PET-MAD-S 1.6 (machine-learned potential) gives a neutral cadmium self-interstitial in CdTe (32-atom supercell, Te-rich conditions) a formation energy E$_{f}$ of 2.8 eV.

r²SCAN predicts that sulfur replacing nitrogen (site 2 of 2) in monoclinic Hf$_{5}$C$_{2}$N$_{3}$ in C2/m (on 1 of 9 sublattice sites) has a substitution energy of 2.0 eV.

PBE predicts that monoclinic Zn$_{2}$SSe in Cm has an E$_{f}$ of -0.7 eV per atom.

CHGNet 0.3.0 (machine-learned potential) gives the (001) facet of rutile MnF$_{2}$ (t$_{film}$ = 5.0 Å) (remark: not the ground state) a surface energy σ of 0.5 J/m².

rev-vdW-DF2 predicts that an atomically thin sheet of rhombohedral PtSnMoSe$_{6}$ in R3 (number of layers: 1) has a mean nearest-neighbour distance of 2.525 Å, a z$_{max}$ − z$_{min}$ of the atomic positions of 2.875 Å and a unit-cell edge length a of 6.547 Å.

As measured, ZrN (Fm-3m) has a volume of 11.99 Å³/atom (diffraction). AM05 gives rock-salt ZrN in Fm$\bar{3}$m a volume per atom of 12 Å^3/atom.

HSEsol predicts that orthorhombic TaNbO$_{5}$ in Pmc2$_{1}$ has a theoretical widest DOS gap near the Fermi level E$_{F}$ of 4.030 eV and a theoretical energy separation between the highest filled and lowest empty states of 4.030 eV.

PBE+D3(BJ) gives an atomically thin sheet of trigonal AsI$_{3}$ in P$\bar{3}$1m (number of layers: 1) an ionisation energy of 6.1 eV.